DFT (r2SCAN) run on Sc8AsP3Se4 in R-3m finished: unit-cell edge length a = 7.616 Å, c-axis lattice parameter = 18.95 Å, ρ_calc = 4.413 g/cc, nearest-neighbor distance averaged over all atoms = 2.662 Å
DFT (r2SCAN) run on rock-salt GaN finished: unit-cell edge length a = 4.225 Å, ρ_calc = 7.376 g/cc, nearest-neighbor distance averaged over all atoms = 2.112 Å [measured: GaN (hexagonal, P63mc): density = 6.07 g/cm³]
DFT (r2SCAN) run on ZrPt7 in Fm-3m, -3% uniaxial strain along [111] finished: unit-cell edge length a = 7.955 Å, ρ_calc = 19.24 g/cc, nearest-neighbor distance averaged over all atoms = 2.774 Å, minimum distance from Pt to its nearest neighbors = 2.774 Å, maximum distance from Pt to its first-shell neighbors = 2.851 Å, mean strain normal to the load axis = 1.106 %
DFT-PBEsol run on Nb2Cu3Al in P6_3/mmc finished: unit-cell edge length a = 4.928 Å, c-axis lattice parameter = 7.888 Å, ρ_calc = 8.077 g/cc, nearest-neighbor distance averaged over all atoms = 2.547 Å
hybrid DFT (HSE06) run on BaZrN2 in P4/nmm finished: unit-cell edge length a = 4.150 Å, c-axis lattice parameter = 8.405 Å, ρ_calc = 5.887 g/cc, nearest-neighbor distance averaged over all atoms = 2.230 Å, minimum distance from N to its nearest neighbors = 1.985 Å, maximum distance from N to its first-shell neighbors = 2.203 Å [measured: a = 4.161, c = 8.392 Å (powder, diffraction)]
DFT (r2SCAN) run on NiPtCuAl3 in Pmm2 finished: unit-cell edge length a = 4.206 Å, cell length b = 4.212 Å, c-axis lattice parameter = 5.400 Å, ρ_calc = 6.913 g/cc, nearest-neighbor distance averaged over all atoms = 2.464 Å, minimum distance from Al to its nearest neighbors = 2.476 Å
DFT-PBEsol run on In2Al3PAs4 in Imm2, +1% biaxial strain in the (001) plane finished: unit-cell edge length a = 4.136 Å, cell length b = 4.147 Å, c-axis lattice parameter = 28.63 Å, ρ_calc = 4.337 g/cc, nearest-neighbor distance averaged over all atoms = 2.484 Å, minimum distance from Al to its nearest neighbors = 2.415 Å
hybrid DFT (HSE06) run on Pb6S2SeTe3 in Pmmm, -1.5% biaxial strain in the (001) plane finished: unit-cell edge length a = 4.384 Å, cell length b = 6.229 Å, c-axis lattice parameter = 13.50 Å, ρ_calc = 7.970 g/cc, nearest-neighbor distance averaged over all atoms = 3.109 Å, minimum distance from Pb to its nearest neighbors = 3.096 Å
DFT (r2SCAN) run on Hf3TiC2S2 in P3m1 finished: unit-cell edge length a = 3.341 Å, c-axis lattice parameter = 11.79 Å, ρ_calc = 9.783 g/cc, nearest-neighbor distance averaged over all atoms = 2.340 Å
DFT-PBEsol run on Rh5Co in P4/mmm, -1% uniaxial strain along [001] finished: unit-cell edge length a = 2.668 Å, c-axis lattice parameter = 10.95 Å, ρ_calc = 12.21 g/cc, nearest-neighbor distance averaged over all atoms = 2.604 Å, minimum distance from Co to its nearest neighbors = 2.546 Å, maximum distance from Co to its first-shell neighbors = 2.668 Å
DFT (r2SCAN) run on PtPd2Au in P4/mmm, +1% biaxial strain in the (001) plane finished: unit-cell edge length a = 2.838 Å, c-axis lattice parameter = 7.780 Å, ρ_calc = 16.03 g/cc, nearest-neighbor distance averaged over all atoms = 2.776 Å, minimum distance from Pd to its nearest neighbors = 2.758 Å, maximum distance from Pd to its first-shell neighbors = 2.838 Å
DFT (r2SCAN) run on ordered RuGe0.5Si0.5 in P2_1, +2.4% biaxial strain in the (010) plane finished: unit-cell edge length a = 4.891 Å, cell length b = 4.673 Å, c-axis lattice parameter = 4.909 Å, ρ_calc = 8.966 g/cc, nearest-neighbor distance averaged over all atoms = 2.412 Å, minimum distance from Ru to its nearest neighbors = 2.405 Å
DFT (r2SCAN) run on Zr2TiWN4 in C2/m finished: unit-cell edge length a = 10.20 Å, cell length b = 3.136 Å, c-axis lattice parameter = 5.559 Å, ρ_calc = 8.958 g/cc, nearest-neighbor distance averaged over all atoms = 2.165 Å, conventional unit cell angle β = 101.4 degrees
r2SCAN+D3(BJ) run on WTa2S4Se2 in P-6m2 finished: unit-cell edge length a = 3.315 Å, c-axis lattice parameter = 19.21 Å, ρ_calc = 7.558 g/cc, nearest-neighbor distance averaged over all atoms = 2.487 Å
r2SCAN+D3(BJ) run on C14H14N4O4 in P-1, +3% biaxial strain in the (001) plane finished: unit-cell edge length a = 4.773 Å, cell length b = 8.856 Å, c-axis lattice parameter = 8.542 Å, ρ_calc = 1.492 g/cc, nearest-neighbor distance averaged over all atoms = 1.135 Å, minimum distance from N to its nearest neighbors = 1.253 Å
r2SCAN+rVV10 run on C3H6CrN2O6 in P2_1/m (remark: doubtful: two programs disagree under rVV10) finished: unit-cell edge length a = 7.468 Å, minimum distance from Cr to its nearest neighbors = 1.561 Å, maximum distance from Cr to its first-shell neighbors = 1.561 Å
DFT (r2SCAN) run on HfTaW2C4 in C2/m, +1.6% biaxial strain in the (001) plane finished: unit-cell edge length a = 10.57 Å, cell length b = 3.189 Å, c-axis lattice parameter = 5.442 Å, ρ_calc = 14.23 g/cc, nearest-neighbor distance averaged over all atoms = 2.193 Å, minimum distance from W to its nearest neighbors = 2.149 Å
DFT-PBEsol run on LaGaSe2 in Cm finished: unit-cell edge length a = 8.230 Å, cell length b = 8.535 Å, c-axis lattice parameter = 5.826 Å, ρ_calc = 6.361 g/cc, nearest-neighbor distance averaged over all atoms = 2.672 Å, conventional unit cell angle β = 110.7 degrees
DFT (r2SCAN) run on Mg3La3NiPd2 in P-62m finished: unit-cell edge length a = 7.691 Å, c-axis lattice parameter = 4.132 Å, ρ_calc = 5.971 g/cc, nearest-neighbor distance averaged over all atoms = 2.920 Å, minimum distance from La to its nearest neighbors = 3.108 Å, maximum distance from La to its first-shell neighbors = 3.448 Å
DFT (r2SCAN) run on WRu2Ni3Al4 in P4mm, +3% uniaxial strain along [110] finished: unit-cell edge length a = 2.977 Å, c-axis lattice parameter = 14.55 Å, ρ_calc = 8.631 g/cc, nearest-neighbor distance averaged over all atoms = 2.508 Å, minimum distance from Ni to its nearest neighbors = 2.458 Å, maximum distance from Ni to its first-shell neighbors = 2.977 Å
HSE06+D3 run on C2F4 in P2_1/c, at 2 GPa finished: unit-cell edge length a = 4.332 Å, cell length b = 5.875 Å, c-axis lattice parameter = 6.094 Å, ρ_calc = 2.436 g/cc, nearest-neighbor distance averaged over all atoms = 1.315 Å
DFT (r2SCAN) run on W4Mo3 in I4/mmm, -1% uniaxial strain along [110] finished: unit-cell edge length a = 3.155 Å, c-axis lattice parameter = 22.20 Å, ρ_calc = 15.38 g/cc, nearest-neighbor distance averaged over all atoms = 2.723 Å, minimum distance from W to its nearest neighbors = 2.723 Å, maximum distance from W to its first-shell neighbors = 2.753 Å
DFT-PBEsol run on Zr2Co6B in Fm-3m finished: unit-cell edge length a = 7.467 Å, ρ_calc = 8.725 g/cc, nearest-neighbor distance averaged over all atoms = 2.105 Å
DFT (r2SCAN) run on Cr8Ir in I4/mmm, +1.5% uniaxial strain along [001] finished: unit-cell edge length a = 8.558 Å, c-axis lattice parameter = 2.885 Å, ρ_calc = 9.561 g/cc, nearest-neighbor distance averaged over all atoms = 2.403 Å, minimum distance from Ir to its nearest neighbors = 2.568 Å, maximum distance from Ir to its first-shell neighbors = 2.885 Å